First-principles data

tetragonal SrSnO3 (I4/mcm) by optB88-vdW → computed band-gap energy 1.60 eV [expt.: SrSnO3 (Pnma): band gap = 4.16 eV]
Hf3ZrN4 (Cmmm) by DFT (r2SCAN) (remark: doubtful: it includes the strain energy of another functional's geometry) → E_form -1.99 eV per atom
PbFe2O4 (Ama2) by DFT-PBE (remark: not the ground state) → E_form -1.13 eV per atom
Fe2Pt3AuNi2 (Pmm2) by SevenNet-0 (machine-learned potential) (remark: without LO-TO splitting) → maximum zone-center phonon frequency (no LO-TO splitting) 198 cm-1
YAl2GaN4 (Cmmm) by DFT-PBE → mass density 5.300 g/cm^3, average nearest-neighbor distance ⟨d_NN⟩ 2.131 Å, unit-cell parameter a 6.192 Å, lattice parameter b 8.659 Å, unit cell dimension c 3.139 Å, average distance from the Ga site to its 6 nearest neighbors 2.108 Å
Ga4As3Bi (Pmm2), +0.75% biaxial strain in the (001) plane by DFT (r2SCAN) → computed band-gap energy 0.00 eV
ZrVP (Pnma) by DFT-PBE → unit-cell parameter a 6.637 Å, lattice parameter b 3.514 Å, unit cell dimension c 7.907 Å [expt.: a = 6.602, b = 3.538, c = 7.908 Å (diffraction, on the paper's own axes)]
Ge2Si3O10 (C2) by DFT (r2SCAN) → unit-cell parameter a 10.50 Å, lattice parameter b 12.31 Å, unit cell dimension c 7.364 Å, mass density 1.907 g/cm^3, average nearest-neighbor distance ⟨d_NN⟩ 1.639 Å, lattice angle β of the conventional cell 134.5 degrees
Cs4RbF5 (C2/m) by DFT-PBE → V/N 27.6 Å^3/atom
rutile TiO2 (P42/mnm), +1.5% biaxial strain in the (100) plane by DFT (r2SCAN) → min. optical phonon freq. at Γ (imag. as negative) -75.74 cm-1
FeSi-type RuSi (P2_13) by DFT-PBE → computed band-gap energy 0.23 eV [expt.: band gap = 0.26 eV (electrical transport)]
rutile PtO2 (P42/mnm) by DFT (r2SCAN) → unit-cell parameter a 4.546 Å, unit cell dimension c 3.193 Å, mass density 11.43 g/cm^3, average nearest-neighbor distance ⟨d_NN⟩ 1.989 Å, minimum distance from Pt to any other atom 1.989 Å [expt.: a = 4.485, c = 3.13 Å (powder); PtO2 (P-3m1): density = 10.2 g/cm³]